## wurtzite indium phosphide (10-10) surface, d_slab = 10.8 Å
GGA-PBE results
valence band maximum below the vacuum level: 5.30 eV
observed: InP (F-43m): ionisation energy 5.75 eV

## 3R-WS2 (R3m), sheet, 3 layers
GGA-PBEsol results
remark: doubtful
valence band maximum below the vacuum level: 4.92 eV
observed: WS2 (R3m): ionisation energy 5.74 eV (film, 1 layer)

## bismuth sulfide (R-3m, No. 166), 2D form, 2-layer
rev-vdW-DF2 results
valence band maximum below the vacuum level: 6.27 eV

## hafnium titanate (100) surface (Pmn21, No. 31), d_slab = 5.8 Å
GGA-PBEsol results
valence band maximum below the vacuum level: 7.62 eV

## lithium aluminum disulfide (11-20) surface (R3m, No. 160), d_slab = 11.3 Å
vdW-DF-cx results
valence band maximum below the vacuum level: 5.85 eV

## BiSbTe3, sheet
RPBE results
remark: doubtful
valence band maximum below the vacuum level: 5.01 eV

## rock-salt PbTe (Fm-3m), (001) surface, 19.3 Å film
GGA-PBEsol results
valence band maximum below the vacuum level: 4.61 eV
observed: PbTe (Fm-3m): ionisation energy 5 eV (sum of gap and electron affinity)

## MgZnHF3 (Cmcm), (110) surface, 9.0 Å film
GGA-PBEsol results
valence band maximum below the vacuum level: 7.68 eV